Calculated properties

We ran optB86b-vdW on LaI3 (lanthanum triiodide) [Cmcm] and found that its ΔHf is -2.0 eV per atom. Experiment gives it a formation enthalpy of -668.9 kJ/mol (298 K).
We ran PBE0+SOC on RbCdSbBr3Cl3 [P1] and found that its computed VBM–CBM gap is 4.4 eV.
When CNH6F [R3m] (+0.5% biaxial strain in the (0001) plane) is calculated with HSE06+D3, the computed direct band gap is 8.469 eV, the total energy per atom referenced to zero strain is 0.004 meV per atom and the mean biaxial stress (tension positive) is 0.238 GPa.
When CuSn2 [I4/mcm] is calculated with WC, the density of states within about 0.2 eV of the Fermi energy is 0.403 states/eV per atom.
When Sc3AlN4 [C2/m] (+0.75% biaxial strain in the (001) plane) is calculated with WC, the computed VBM–CBM gap is 0.2 eV.
When La4O2TeS3 [Cm] is calculated with r2SCAN+D3(BJ), the average electronic part of the relative permittivity is 6.321 and the orientationally averaged refractive index in the long-wavelength limit is 2.514.
We ran HISS on tetragonal zircon BVO [I41/amd] (+2.25% biaxial strain in the (001) plane, other dimensions held) (remark: without LO-TO splitting) and found that its top zone-centre optical mode is 911 cm⁻¹. In experiments on unstrained BiVO4 (I41/amd), the highest zone-centre phonon is 858 cm⁻¹ (Raman).
When wolframite-type indium vanadate is calculated with PET-OMat-S+D3(BJ) (machine-learned potential), the volume per atom is 11 Å^3/atom. As measured, InVO4 (Cmcm) has a volume of 13.53 Å³/atom (diffraction).